DFT results

r2SCAN+rVV10 run on Cu1 Rb2 Te4 V1 (Fddd), neutral Cu vacancy defect, Cu-rich finished: E_form = 1.17 eV
r²SCAN run on Nb2Be17 (R-3m), temperature: 1500, phases: crystal finished: DFT-MD volume of the crystalline solid at 1500 K = 9.46 Å³/atom
r²SCAN run on Ru2VSi (Fm-3m) (remark: the magnetic order is undecided) finished: magnetic moment per atom = 0.00 μB/atom
r2SCANh run on Ag23InBAs7S32 (P1) finished: E_f = -0.20 eV per atom
r²SCAN run on Ba2 Hg5 In1 (Pmmn) finished: cell volume per atom = 30.5 Å³/atom
r2SCAN+rVV10 run on Cd2P3Cl (C2/c) finished: mass density = 4.41 g/cm³, energy relative to competing phases = -8 meV/atom, cohesive energy (E_coh) = 2.93 eV per atom
r²SCAN run on Li2Ca9PbNi4Si8O32 (P1) finished: rigidity modulus = 49 GPa, Young's modulus of elasticity = 128 GPa
r²SCAN run on Sc12Co2Ru2IrSn (Immm) finished: rigidity modulus = 42 GPa, Young's modulus of elasticity = 109 GPa
G0W0@r2SCAN run on ordered Mg0.75Zn1.25PtO4 (P2/m), start: r²SCAN finished: lowest direct E_g^QP (G0W0 from r2SCAN) = 3.02 eV, offset of the smallest direct gap above the band gap in G0W0 starting from r2SCAN = 0.02 eV
r²SCAN run on B4 Mg1 Mo1 (Cmcm) finished: cell volume per atom = 8.8 Å³/atom
a learned potential, on slabs that it relaxed and DFT didn't run on Ga1 O18 Ti36 (P3m1) finished: area-weighted surface energy of the Wulff shape (MLIP-relaxed slabs, no DFT relaxation) = 1.24 J m-2, area fraction of the dominant facet family in the Wulff shape (MLIP-relaxed slabs, no DFT relaxation) = 58 %, equilibrium morphology flatness from MLFF-optimised slabs without DFT re-optimisation = 3.08, Wulff shape elongation (MLIP-relaxed slabs, no DFT relaxation) = 1, Wulff particle sphericity Ψ (surface slabs relaxed by a machine-learning force field, not DFT) = 0.70
r²SCAN run on Pt8 Sb1 Si7 Ti8 (F-43m) finished: mass density = 9.09 g/cm³, cohesive energy (E_coh) = 5.92 eV per atom, DOS at the Fermi level = 0.404 per eV per atom
HSE06+D3 run on Bi2 O3 (P4/nmm) finished: calculated minimum direct band gap = 1.51 eV, calculated band gap including spin-orbit coupling = 1.00 eV, mass density = 9.68 g/cm³, energy relative to competing phases = 118 meV/atom; vs experiment: Bi2 O3 (phase not stated): band gap = 2.8 eV (n-type); Bi2 O3 (α (bismite), P21/c): density = 9.371 g/cm³ (298 K, X-ray density); Bi2 O3 (β, tetragonal, P-421c): band gap = 2.58 eV
r²SCAN run on Hf2Ni (I4/mcm) finished: rigidity modulus = 24 GPa, Young's modulus of elasticity = 68 GPa
r2SCAN+D4 run on monoclinic As2Se3 finished: mass density = 4.57 g/cm³, energy relative to competing phases = 18 meV/atom; vs experiment: density = 4.85 g/cm³ (monoclinic, single crystal, 293 K)
HSE06 run on Ga1 O4 P1 (P2_1/c) finished: cell volume per atom = 16.0 Å³/atom; vs experiment: Ga1 O4 P1 (P3121): volume = 12.74 Å³/atom (293 K, diffraction)